DFT results

When ReTaP (Pnma, #62) (wavelength: 633, thickness: 10) is calculated with PBEsol, from the optical spectrum, the plasma frequency ωp of the free electrons is 3.56 eV.
We ran HSE06 with spin-orbit coupling on BeCa₂AsP (Cmc2₁, #36) and found that its HSE06 overall share of valence-band-edge spins along a single axis is 99 % and its valley splitting at the valence band maximum (HSE06) is 0.000 meV.
When CdMg₂ (I4/mmm, #139) is calculated with r²SCAN, for the best-conducting or the mean polarisation, the lowest plasmon energy ħω_p (highest-conductivity or averaged polarization) is 9.34 eV.
We ran r²SCAN+rVV10 on CaNaIBr₂ (P-1, #2) and found that its cell volume per atom is 33.0 A^3/atom.
When MnBr₂ (manganese(II) bromide) (I-42d, #122) is calculated with r²SCAN+U, averaged at 300 K, the average hole effective mass is 4.49 m₀.
When InCoK₂H₆ (Fm-3m, #225) is calculated with hybrid DFT (HSE06), the calculated minimum direct band gap is 1.55 eV.
When Ca2BCN (Cm) is calculated with DFT (r2SCAN), the density is 2.70 g/cc and the atomization energy per atom is 5.35 eV atom⁻¹.
We ran DFT (PBEsol) on Pb₅Ca₂Si (P4/mmm, #123) (wavelength: 532, thickness: 10) and found that its CIE 1976 a,b chroma is 2, its solar absorption efficiency of a flat surface is 18 %, its visible light transmission (VLT) at 10 nm film thickness is 22 %, its width of the energy window where the principal components of Re ε differ in sign is 0.00 eV and its reflectance difference between polarizations at 532 nm is 1 points.
We ran DFT (r2SCAN) on AuPd₃H (Pm-3m, #221) and found that its density is 13.28 g/cc, its energy relative to competing phases is 2 meV/atom, its atomization energy per atom is 3.70 eV atom⁻¹ and its total density of states (TDOS) at EF is 0.63 per eV per atom.
We ran DFT (r2SCAN) on Rb2PtI4 (P4/mmm) and found that its high-frequency dielectric constant is 3.31.
We ran DFT (r2SCAN) on Bi₂SrLi₂ (I4/mmm, #139) and found that its total magnetic moment per atom is 0.00 μB/atom.
We ran DFT (r2SCAN) on Sr₂NH (strontium nitride hydride) (R-3m, #166) and found that its density is 3.99 g/cc, its energy relative to competing phases is -33 meV/atom and its atomization energy per atom is 3.44 eV atom⁻¹.
When hexagonal lithium antimonide is calculated with DFT (r2SCAN), the total magnetic moment per atom is 0.00 μB/atom.
We ran DFT (r2SCAN) on SrRe₂O₈ (strontium perrhenate) (P4/nnc, #126) and found that its total magnetic moment per atom is 0.00 μB/atom.
We ran a relaxation time of 10 fs in r²SCAN with spin-orbit coupling on ZnTbSbTe (P3m1, #156) (temperature: 300, doping: 20) and found that its peak thermoelectric power factor (PF) for electrons at 300 K with a constant relaxation time of 10 fs is 14.4 μW/(cm K²) and its (S²σ)_max for hole doping (CRTA, τ = 10 fs, T = 300 K) is 4.1 μW/(cm K²).
When CdHgSiSe₄ (I-4, #82) is calculated with r²SCAN+rVV10, the formation enthalpy is -0.50 eV atom⁻¹.
When KBO₂ (potassium metaborate) (Fd-3m, #227) is calculated with DFT (r2SCAN), the cell volume per atom is 10.1 A^3/atom. Measurements on KBO2 (R-3c) find a volume of 14.37 Å³/atom (diffraction).
We ran r²SCAN+rVV10 on Be₃Na₄P₃Br (P-6m2, #187) and found that its formation enthalpy is -0.47 eV atom⁻¹.
We ran DFT (r2SCAN) on LiHSe (lithium hydrogen selenide) (Ama2, #40) and found that its total magnetic moment per atom is 0.00 μB/atom.
When IrCaGeSi₂ (I4mm, #107) is calculated with DFT (r2SCAN), the cell volume per atom is 18.0 A^3/atom.
We ran a learned potential, on a structure that the potential relaxed and DFT didn't on SnBa₃N (Cmme, #67) and found that its MLIP-relaxed volume (no DFT relaxation) is 30.44 A^3/atom, its MLIP formation energy (MLIP-relaxed structure, no DFT relaxation) is -0.521 eV atom⁻¹ and its energy relative to competing phases from a machine-learning potential, on a geometry optimized with the potential but not with DFT is 158 meV/atom.
We ran DFT (r2SCAN) on Y(CO₃)(OH) (Amm2, #38) and found that its calculated minimum direct band gap is 5.43 eV.
When ScAuGeTe₃ (R3m, #160) is calculated with r²SCAN+rVV10, the cell volume per atom is 27.7 A^3/atom.
When PbCsClF₂ (P4mm, #99) is calculated with hybrid DFT (HSE06), the calculated band gap is 4.16 eV.
When Nb₃KS₆ (P-3m1, #164) is calculated with DFT (r2SCAN), the density is 3.50 g/cc, the energy relative to competing phases is 39 meV/atom, the atomization energy per atom is 5.15 eV atom⁻¹ and the total density of states (TDOS) at EF is 0.39 per eV per atom.
We ran DFT (r2SCAN) on Pt2NiSi (I4/mcm) and found that its cell volume per atom is 13.4 A^3/atom.
We ran DFT (r2SCAN) on CsKCdPb (P21/m) and found that its density is 4.73 g/cc, its energy relative to competing phases is 4 meV/atom and its atomization energy per atom is 1.63 eV atom⁻¹.
We ran DFT (r2SCAN) on GaPtSe (P2₁/c, #14) and found that its density is 10.14 g/cc and its energy relative to competing phases is 2 meV/atom.
We ran r²SCAN, of the electrons alone on HgCsBr₃ (P3₁21, #152) and found that its birefringence is 0.046 and its refractive index is 1.999.
We ran DFT (r2SCAN) on RuMg₂Y₂ (I4/mmm, #139) (wavelength: 633, thickness: 10) and found that its lowest plasma energy Ep over electric-field directions is 4.16 eV, its reflectance at 633 nm is 60 %, its plasmonic figure of merit −ε′/ε″ at 633 nm is 0.32, its lightness L* is 81, its colour coordinate a* is 0.00 and its CIELAB b* is 2.
We ran DFT (r2SCAN) on GaInBaP₂ (P-6m2, #187) and found that its density is 4.90 g/cc, its energy relative to competing phases is 52 meV/atom and its atomization energy per atom is 3.55 eV atom⁻¹.
When L21 AlMnNi₂ is calculated with DFT (r2SCAN), the total magnetic moment per atom is 1.20 μB/atom.